When tetragonal indium bismuthide (InBi) [P4/nmm] (uniaxially strained by -2% along [110]) is calculated with DFT-HSE06, the calculated band gap is 0.00 eV.
When trigonal Br1 H2 I3 Y2 [P-3m1] (ordered, space group P-3m1, 5% unlike pairs) is calculated with HSE06+D3, the energy relative to the P3m1 order with 20% unlike pairs is -0.053 meV/atom.
We ran DFT-r2SCAN on Ni3Pb4 [C2/m] and found that its mean distance from the Pb site to its first shell of neighbours is 2.786 Å.
When monoclinic Al1 Ta2 W5 [Pm] is calculated with DFT-r2SCAN, the calculated band gap is 0.00 eV.
When beta-cristobalite-type germanium dioxide [I-42d] is calculated with DFT-r2SCAN, the volume is 16.0 Å³ per atom. Measurements on GeO2 (P42/mnm) find a volume of 9.26 Å³/atom (diffraction).
When WCo2Zn [P4/mmm] is calculated with rMS-RPBEl, the calculated band gap is 0.00 eV.
We ran r2SCAN+D3(BJ) on monoclinic C2H6Cd [P21/c] (remark: doubtful) and found that its lattice constant a is 7.011 Å.
When Ti3Ru2Cu [I4/mmm] (I4/mmm order with 56% unlike pairs) is calculated with MVS, the density of states within about 0.4 eV of the Fermi level is 0.674 states/eV per atom.
When rhombohedral In1 S1 Sc2 [R-3m] (uniaxially strained by -1.5% along [1-100]) is calculated with PET-MAD-S 1.6 (machine-learned potential), the energy relative to the unstrained cell is 1.487 meV/atom and the uniaxial stress, positive in tension is -1.546 GPa.
When Lu2Cr2C3 [C2/m] (+1.6% biaxial strain in the (100) plane) is calculated with PET-MAD-S 1.6 (machine-learned potential), the energy relative to the unstrained cell is 3.232 meV/atom and the mean in-plane stress, positive in tension is 2.372 GPa.
When tetragonal tantalum phosphide (TaP) [I41md] (uniaxially strained by -0.8% along [110]) is calculated with DFT (LDA), the volume is 15.1 Å³ per atom.
When orthorhombic Ir1 Ta1 [Pmma] is calculated with DFT-r2SCAN, the lattice constant a is 13.79 Å, the lattice constant b is 2.857 Å, the lattice constant c is 4.827 Å, the density is 19.55 g/cm³ and the mean distance to the nearest neighbour is 2.765 Å. When Ir1 Ta1 (Pmma) is measured, a = 13.661, b = 2.83, c = 4.803 Å (diffraction, on the paper's own axes).